Simulation summary

Compound & Space group & Case & Method & Remark & Result & experiment \\
\hline
FLi$_{4}$N(001) slab & I4$_{1}$/a, tetragonal & 9.8 Å film & DFT (PBEsol) & - & mean NN distance 1.897 Å; slab thickness between the outermost nuclei 9.028 Å; minimum distance between any two atoms 1.867 Å & - \\
SnTe$_{2}$Zn & Pm, monoclinic & Ag on the Sn site (Ag$_{\mathrm{Sn}}$), 12.5% Ag & DFT (PBEsol) & - & computed highest occupied to lowest unoccupied eigenvalue gap 0.000 eV & - \\
TiS & - & (10-10) film, about 8 Å thick, with Te for the outermost S & WC & - & magnetization M 0.3 μ_B/atom & - \\
IrNiSi2 & Pmn21 & - & DFT (PBE) & - & V/N 14 Å^3/atom & - \\
SSeW & P3m1, trigonal & As on the S site (As$_{\mathrm{S}}$) (site 1 of 4), 1 in 16 & PBE+D3(BJ) & - & substitution energy E$_{sub}$ 2.0 eV & - \\
S$_{2}$Ti & P-3m1, trigonal & two-dimensional crystal, 1 layer & PBE+D3(BJ) & - & mean NN distance 2.415 Å; thickness between the outermost atoms 2.869 Å; unit cell dimension a 3.365 Å & - \\
zinc-blende SiGe & F-43m & (110) surface, 5.9 Å film, hydrogen-capped & r2SCAN meta-GGA & - & valence band maximum below the vacuum level 4.8 eV & - \\
C$_{2}$SiTi & R3m, rhombohedral & B on the C site (B$_{\mathrm{C}}$) (next to 1 Si and 3 Ti), 1 in 14 & MS2 & doubtful & M$_{tot}$ per cell 1 μB & - \\
MnRb$_{2}$S$_{2}$ & Ibam, orthorhombic & neutral S monovacancy (V$_{\mathrm{S}}$), 30-atom cell & r2SCAN meta-GGA & not the ground state & mean outward displacement of first-shell atoms from the defect site -0.149 Å; greatest distance moved by any host atom 0.161 Å & - \\
InAl3AsBi3 & Cm & (010) surface, 8.9 Å film & HSE06 hybrid DFT & - & computed energy band gap 1.1 eV & - \\
CoFeNi$_{9}$Pt & P3m1, trigonal & - & PET-OMat-S (machine-learned potential) & - & bulk modulus K 189 GPa & - \\
MgO & Fm-3m & (001) surface, 6.3 Å film & PET-OMAD-S (machine-learned potential) & - & surface energy γ 1.0 J/m2 & surface energy = 1.15 J/m² (rock-salt, (001) face) \\
Sr2AsH & P4/mmm & neutral H vacancy, 32-atom cell, from the pure elements & SevenNet-0 (machine-learned potential) & - & E$_{form}$ 0.8 eV & - \\
tetradymite-type Bi$_{2}$Se$_{2}$Te & - & neutral Se monovacancy (V$_{\mathrm{Se}}$), 35-atom cell, from the pure elements & PET-OMat-S+D3(BJ) (machine-learned potential) & - & E$_{form}$ 1.7 eV & - \\
Hf$_{2}$Se$_{6}$Ti & P-3m1, trigonal & Sc on the Ti site (Sc$_{\mathrm{Ti}}$), 1 in 4 & PBE+D3(BJ) & - & unit cell dimension a 3.668 Å; cell length c 17.93 Å; average distance from the dopant site to its 6 nearest neighbors 2.664 Å; atomic volume change ΔΩ/Ω$_{0}$ 0.889 % & - \\
CuGe$_{3}$PdSi & R3m, rhombohedral & - & DFT (PBE) & - & density 6.571 g/cc; mean NN distance 2.510 Å; unit cell dimension a 4.263 Å; cell length c 20.04 Å; average bond length from Si to its 4 closest atoms 2.552 Å; average bond length from Ge to its 4 closest atoms 2.585 Å & - \\
S$_{3}$Te & Im-3m, cubic & - & rSCAN & - & DOS within ~0.2 eV of E$_{F}$ 0.578 states/eV per atom & - \\
GeNiPtSi & Pmn2$_{1}$, orthorhombic & - & r2SCAN meta-GGA & - & DOS within ~0.4 eV of E$_{F}$ 0.277 states/eV per atom & - \\
Cu3Sn & P63/mmc & (0001) surface, 8.6 Å film & DFT (PBE) & - & E$_{vac}$ − E$_{F}$ 4.4 eV & - \\
MoN$_{2}$W & P3m1, trigonal & neutral O at an interstitial site (O$_{\mathrm{i}}$), 32-atom cell, from the pure elements & AM05 & doubtful: it includes the strain energy of another functional's geometry & E$_{form}$ 2.7 eV & - \\
NbRu$_{2}$Ta & P4/mmm, tetragonal & Zr on the Ta site (Zr$_{\mathrm{Ta}}$), 1 in 8 & PET-MAD-S 1.6 (machine-learned potential) & - & substitution energy E$_{sub}$ -0.4 eV & - \\
B1 PbS(001) slab & - & 11.8 Å film & vdW-DF-C09 & - & electron affinity χ 3.2 eV & PbS (Fm-3m): electron affinity = 4.6 eV (300 K) \\
Cs$_{2}$F$_{6}$Pd(110) slab & Fm-3m, cubic & 9.5 Å film & PET-OMat-S (machine-learned potential) & - & surface energy γ 0.1 J/m2 & - \\
AlGaMgO$_{4}$ & Imma, orthorhombic & neutral O monovacancy (V$_{\mathrm{O}}$) (next to 2 Al, 1 Ga and 1 Mg), 28-atom cell, from the pure elements & DFT (PBEsol) & - & E$_{form}$ 6.1 eV & - \\
CoCuSi$_{4}$ & R-3m, rhombohedral & Pd on the Cu site (Pd$_{\mathrm{Cu}}$), 1 in 4 & r2SCAN meta-GGA & - & substitution energy E$_{sub}$ -1.1 eV & - \\
HfS$_{2}$Se$_{2}$Sn & Pm, monoclinic & two-dimensional crystal, 1 layer & DFT-LDA & doubtful & E$_{vac}$ − E$_{F}$ 6.0 eV & - \\
β-quartz O$_{2}$Si & - & - & SevenNet-l3i5 (machine-learned potential) & - & V/N 14 Å^3/atom & volume = 13.23 Å³/atom (diffraction) \\
MoN$_{4}$Ta$_{2}$W(010) slab & Cm, monoclinic & 7.6 Å film & r2SCAN meta-GGA & - & DOS within ~0.2 eV of E$_{F}$ 0.385 states/eV per atom & - \\
Ga$_{3}$Mg & P6$_{3}$/mmc, hexagonal & neutral Mg-on-Ga antisite (Mg$_{\mathrm{Ga}}$), 24-atom cell & DFT (PBEsol) & doubtful & DOS within ~0.4 eV of E$_{F}$ 0.398 states/eV per atom & - \\
As$_{3}$Ga$_{2}$In & P1, triclinic & neutral Ga monovacancy (V$_{\mathrm{Ga}}$) (site 1 of 4), 24-atom cell & r2SCAN meta-GGA & - & mean outward displacement of first-shell atoms from the defect site -0.183 Å; greatest distance moved by any host atom 0.294 Å & - \\
O$_{4}$TaV(100) slab & Cmmm, orthorhombic & 13.1 Å film & DFT (PBEsol) & - & DOS within ~0.2 eV of E$_{F}$ 0.416 states/eV per atom; spin polarization around the Fermi energy 67.10 %; maximum local spin moment 1.835 μB & - \\
CoCuNiRu(100) slab & I-4m2, tetragonal & 7.1 Å film & DFT (PBEsol) & - & E$_{vac}$ − E$_{F}$ 5.1 eV & - \\